pyrite PtP2: calculated and measured properties

### Volume
| source | value | notes |
|---|---|---|
| PET-OMAD-S (machine-learned potential) | 15.39 Å³/atom | calculated |
| DFT-LDA | 15.18 Å³/atom | calculated |
| PET-MAD-S 1.6 (machine-learned potential) | 15.69 Å³/atom | calculated |
| SevenNet-l3i5 (machine-learned potential) | 15.88 Å³/atom | calculated |
| r2SCAN meta-GGA | 15.64 Å³/atom | calculated |
| GGA-PBEsol | 15.39 Å³/atom | calculated |
| MACE-MPA-0 (machine-learned potential) | 15.95 Å³/atom | calculated |
| GGA-PBE | 15.87 Å³/atom | calculated |
| HSEsol | 15.13 Å³/atom | calculated |
| MS-PBEl | 15.47 Å³/atom | calculated |
| AM05 | 15.32 Å³/atom | calculated |
| SevenNet-0 (machine-learned potential) | 15.87 Å³/atom | calculated |
| HISS+SOC | 15.2 Å³/atom | calculated |
| HSE06 hybrid DFT | 15.39 Å³/atom | calculated |
| experiment | 15.40 Å³/atom | diffraction |

### Lattice thermal conductivity at 300 K
| source | value | notes |
|---|---|---|
| PET-MAD-S 1.6 (machine-learned potential) | 47.29 W/(m K) | calculated |
| r2SCAN meta-GGA | 63.86 W/(m K) | calculated |
| GGA-PBEsol | 64.28 W/(m K) | calculated |
| experiment | 0.26 W/(cm K), or 26 W/(m K) | thermal conductivity, polycrystal, 300 K, hot-pressed |

### Density
| source | value | notes |
|---|---|---|
| HSE06 hybrid DFT | 9.243 g/cm³ | calculated |
| r2SCAN meta-GGA | 9.1 g/cm³ | calculated |
| HSE06+D3 | 9.55 g/cm³ | calculated |
| HSEsol | 9.4 g/cm³ | calculated |
| GGA-PBEsol | 9.248 g/cm³ | calculated |
| GGA-PBE | 8.97 g/cm³ | calculated |
| r²SCAN+rVV10 | 9.16 g/cm³ | calculated |
| experiment | 9.01 g/cm³ | - |
| experiment | 9.25 g/cm³ | pyrite type, 298 K |
| experiment | 9.238 g/cm³ | 300 K |
| experiment | 9.245 g/cm³ | x-ray |